First-principles data

According to r²SCAN, NbHfSi [P3m1, trigonal] has a lowest zone-center optical phonon frequency (negative if imaginary) of 143.0 1/cm, an ab-plane electron-phonon resistivity at 300 K of 23.39 uOhm cm, a 300 K lattice-scattering resistivity along c of 49.60 uOhm cm, an electron-phonon mass enhancement parameter λ of 0.454 and an electron mean free path at 300 K of 4.620 nm.

As measured, GeO2 (amorphous) has a linear thermal expansion coefficient of 6.9 10⁻⁶/K (298 K) and a Grüneisen parameter of 0.2 (293 K). At the PBEsol level, α-cristobalite GeO₂ (remark: doubtful) shows a linear CTE α_avg (300 K) of 14.29 ×10⁻⁶ K⁻¹ and an overall Grueneisen parameter (T = 300 K) of 0.388.

At the rev-vdW-DF2 level, TaSiC₂ [P3m1, trigonal] shows a density of states N(E) averaged over approximately EF ± 0.2 eV of 0.288 states/eV per atom.

According to B3LYP, TiSiC₂ [P3m1, trigonal] has a calculated energy gap of 2.13 eV.

According to LDA, AlGaBAs₃ [P3m1, trigonal] (+1% biaxial strain in the (11-20) plane) has an E_strained − E_unstrained of 2.344 meV atom⁻¹ and an average in-plane stress (tensile positive) of 1.895 GPa.

According to PBEsol, Al4P3N [R3m] has a K0 of 98 GPa.

Experiment gives ZnO (F-43m) a band gap of 3.27 eV (zinc blende). According to HSEsol, B3 ZnO has a calculated energy gap of 2.29 eV.

According to PET-OMAD-S (machine-learned potential), bcc Ta (+3% biaxial strain in the (001) plane, other dimensions held) has an E_strained − E_unstrained of 34.43 meV atom⁻¹ and an average in-plane stress (tensile positive) of 9.838 GPa.

According to LDA, AlYN₂ [P3m1, trigonal] has a calculated minimum direct band gap of 2.429 eV.

At the PBEsol level, NbSiC₂ [P4̄m2, tetragonal] shows a density of states N(E) averaged over approximately EF ± 0.2 eV of 0.293 states/eV per atom, a VRH shear modulus G of 63.61 GPa, a modulus of elasticity (Hill average) of 173.3 GPa, a C11 of 378.6 GPa, a C12 of 87.83 GPa and a C13 of 158.0 GPa.

At the PBEsol level, TiRuNiAl [P4mm] shows a C13 of 124.5 GPa, a C33 of 348.0 GPa, a C44 of 90.02 GPa, an unscreened plasma energy averaged over polarisation directions of 3.635 eV, an unscreened plasma energy in the basal plane of 4.290 eV and an intraband plasma frequency ωp (E ∥ c) of 1.683 eV.

At the PBE level, CuAl [P-6m2] shows a density of states N(E) averaged over approximately EF ± 0.2 eV of 0.257 states/eV per atom, a Fermi velocity averaged over the Fermi surface of 8.527 10⁵ m/s, an unscreened plasma energy averaged over polarisation directions of 6.375 eV, an unscreened plasma energy in the basal plane of 6.365 eV, an intraband plasma frequency ωp (E ∥ c) of 6.396 eV and a direction-averaged ρλ of 12.46 10⁻¹⁶ Ω m².

At the GFN1-xTB (tight binding) level, cubic BN (-3% biaxial strain in the (110) plane) shows an electron effective mass of 0.71 m_0.

According to PET-OMAD-S (machine-learned potential), Cd₂CaAs₂ [P3̄m1, trigonal] has a C44 of 26.54 GPa, a Poisson's ratio from the Hill-averaged bulk and shear moduli of 0.267, an isotropic aggregate VP of 3.986 km/s, an isotropic aggregate VS of 2.246 km/s and a θD from elastic constants of 259.9 K.

According to PBEsol, SiSn [R3̄m, rhombohedral] has a C13 of 41.28 GPa, a C33 of 114.7 GPa, a C44 of 22.76 GPa, a Poisson's ratio from the Hill-averaged bulk and shear moduli of 0.333, a HV (empirical estimate) of 3.049 GPa and an isotropic aggregate VP of 4.196 km/s.

According to PBEsol, MoHfN₂ [P6̄m2, hexagonal] (remark: doubtful) has an ab-plane electron-phonon resistivity at 300 K of 125.0 uOhm cm, a 300 K lattice-scattering resistivity along c of 157.7 uOhm cm, an electron-phonon mass enhancement parameter λ of 2.219 and an electron mean free path at 300 K of 0.910 nm.

Experiment gives unstrained Bi2O2Se (I4/mmm) a volume of 18.49 Å³/atom (diffraction). At the PBEsol level, Bi₂O₂Se [I4/mmm, tetragonal] (+1.5% biaxial strain in the (001) plane) shows an atomic volume of 18.6 Å^3/atom.

At the PET-OMat-S (machine-learned potential) level, Ga₃NP₂ [I4̄m2, tetragonal] shows an atomic volume of 17.5 Å^3/atom.

Experimentally, unstrained GaN (P63mc) has a volume of 11.52 Å³/atom (diffraction). According to PET-OMAD-S (machine-learned potential), GaN (-0.75% biaxial strain in the (0001) plane) has an atomic volume of 11.3 Å^3/atom.

According to HSE06, HgZnSSe [R3m] has a calculated minimum direct band gap of 0.811 eV.

According to PBEsol, SrGe2 [P6/mmm] has a formation energy per atom of -0.48 eV per atom.

According to r2SCAN+rVV10, GaInTe₂ [P4/mmm, tetragonal] has a K0 of 51 GPa.

According to PBEsol, Zr₂CN [P4/mmm, tetragonal] (1 + 1 superlattice) has a crystallographic density Dx of 7.061 g/cm3, a mean NN distance of 2.304 Å, a unit-cell parameter a of 3.261 Å, a lattice parameter c of 4.609 Å, an average distance d_avg from C to the 6 nearest atoms of 2.306 Å and an average distance d_avg from N to the 6 nearest atoms of 2.306 Å.

Experiment gives K2S (Fm-3m) a volume of 33.65 Å³/atom (diffraction). At the PBEsol level, K₂S [Fm3̄m, cubic] shows an atomic volume of 33.0 Å^3/atom.